Calculations on Pa2UTa3C6 (P6_3/mcm, hexagonal) with r2SCAN meta-GGA yield a bulk modulus of 248 GPa.

With r2SCAN+U+rVV10, we obtain for copper peroxide (CuO2) (Pnnm, orthorhombic) a bulk modulus of 128 GPa.

With r2SCAN meta-GGA, we obtain for SrMgO2 (Pnma) a bulk modulus of 66 GPa.

With r2SCAN+rVV10, we obtain for rock salt magnesium selenide a bulk modulus of 68 GPa. In the lab, it shows a bulk modulus of 62.8 GPa (powder, energy-dispersive X-ray diffraction under pressure).

With r2SCAN+rVV10, we obtain for RbAu(OH)4 (C2/m) a bulk modulus of 34 GPa.

With r2SCAN meta-GGA, we obtain for RuTaO5 (P21/c) a bulk modulus of 149 GPa.

Calculations on Mg12SbTe10I (Pmm2, orthorhombic) with r2SCAN+rVV10 yield a bulk modulus of 30 GPa.

Calculations on PtGaSi (F-43m, cubic) with r2SCAN meta-GGA yield a bulk modulus of 149 GPa.